Computed values

CdZr in P4/nmm, tetragonal, neutral cadmium antisite on the zirconium site (CdZr), 36-site supercell, μ_Cd at the Cd-rich limit by MACE-MPA-0 (machine-learned potential) => formation enthalpy 0.06 eV
AgAs₂Ce in P4/nmm, tetragonal by GGA-PBEsol => DOS near E_F (about ±0.4 eV) 2.249 states/eV per atom, spin polarization P close to the Fermi level 35.13 %, largest atomic spin magnetic moment 0.362 μB; vs measured: AgAs2Ce (orthorhombic HfCuSi2 derivative, Pbcm): ordered moment 1 μB (powder, for Ce, neutron diffraction)
CdCl₂O₂Pb₂ in C2/m, monoclinic, isolated sheet, 2-layer by r²SCAN+rVV10 => electron effective mass 0.48 mₑ
LaIrRhSnP in P4/nmm, neutral Sn-on-Rh antisite, 30-atom cell, from the pure elements by HSE (remark: doubtful: it includes the strain energy of another functional's geometry) => formation enthalpy 2.97 eV
FInO₃Se in P-1, triclinic, (001) surface plane, 6.5 Å thick film by GGA-PBEsol => electron affinity χ 3.67 eV
AuNiZn₃ in P2₁/m, monoclinic, (010) surface plane, 5.5 Å thick film by HSE (remark: doubtful) => DOS near E_F (about ±0.2 eV) 0.266 states/eV per atom
CdPb₅S₆ in P-3m1, trigonal, indium at the cadmium position (InCd), site fraction 1/4 by r²SCAN => a-axis lattice constant 4.142 Å, cell length c 20.60 Å, mean distance between the dopant and its 6 nearest neighbours 2.728 Å, relative variation of the volume per atom 0.090 %
CoIr₃Mn₄Rh₄Si₄ in P-43m, cubic by HSE (remark: doubtful: it includes the strain energy of another functional's geometry) => ΔE_f -0.78 eV atom⁻¹
C₂UV in Pnma, orthorhombic by HSEsol => calculated band-gap energy 0.00 eV
O₆PbSrTe in P312, trigonal by r²SCAN => a-axis lattice constant 5.460 Å, cell length c 5.319 Å
Ti3AlO in Cmcm, (110) surface, 5.8 Å film by r²SCAN+D3(BJ) => surface formation energy 2.53 J m⁻²
Al₂CuNi₂Pt in P4mm, tetragonal, (110) surface plane, 4.1 Å thick film by GGA-PBEsol => work function φ 4.95 eV